AgHg2GaTe4 (Pmn21) | HSE06+D3 | atomic volume 31.3 A^3/atom
antimony phosphate (P2$_{1}$/m) | HSE | calculated electronic band gap 5.46 eV
BaTe3 (P-421m) | r2SCANh | calculated direct gap E$_{g}$^dir 1.65 eV | ρ 5.96 g/cm³ | energy above the convex hull of competing phases 7 meV/atom
ZrWO$_{4}$ (I4$_{1}$/amd) | r2SCAN+U | modulus of elasticity in shear 143 GPa | Young's modulus of elasticity 366 GPa
magnesium tungstate (C2/m) | r2SCAN+U (remark: without LO-TO splitting) | highest phonon wavenumber at q = 0 (without LO–TO splitting) 971 1/cm [lab value: MgWO4 (P2/c): highest zone-centre phonon 917 cm⁻¹ (Raman spectroscopy)]
Na$_{7}$SrMgPd (P4mm) | r²SCAN | ⟨ε$_{2}$^inter⟩ (λ = 800–2500 nm) 11.9 | spectrally averaged (700–1350 nm) volume-normalised absorption of a small nanosphere in water 2.7 μm² per μm³ | spectrally averaged (400–700 nm) volume-normalised absorption of a small nanosphere in water 99.9 μm² per μm³
Ba$_{4}$PbZr$_{2}$PoO$_{12}$ (R3) | r2SCANh | calculated electronic band gap 2.77 eV
Ga$_{4}$Si$_{3}$O$_{12}$ (I$\bar{4}$2d) | HSE | calculated direct gap E$_{g}$^dir 5.95 eV | calculated band gap with SOC 5.81 eV
CoAl$_{5}$(BO$_{3}$)$_{6}$ (P$\bar{3}$) | r²SCAN | modulus of elasticity in shear 154 GPa | Young's modulus of elasticity 377 GPa
OsCuAl$_{3}$ (P3m1) | r2SCAN, with independent particles | extinction coefficient k of the film at 365 nm 1.98 | film RI at 365 nm 2.32
LiNb$_{3}$O$_{5}$F$_{6}$ (C2/c) | r2SCANh (remark: without LO-TO splitting) | highest phonon wavenumber at q = 0 (without LO–TO splitting) 873 1/cm
CuCoO2 (C2/m) | r2SCAN+U | atomic volume 9.9 A^3/atom [lab value: CuCoO2 (R-3m): volume 10.05 Å³/atom (diffraction)]
(1 1 2)-oriented Mg$_{4}$Hg$_{2}$Si surface (P4/mmm) | r²SCAN | E$_{vac}$ − E$_{F}$ 3.96 eV
VMo$_{2}$ (P$\bar{3}$m1) | r²SCAN | bulk modulus 250 GPa
Y$_{3}$Zn$_{2}$Al$_{2}$Ge$_{4}$As (P2/m) | r²SCAN | E$_{form}$ -0.74 eV per atom
Li$_{3}$Y$_{3}$W$_{2}$O$_{12}$ (Ia$\bar{3}$d) | r²SCAN | bulk modulus 143 GPa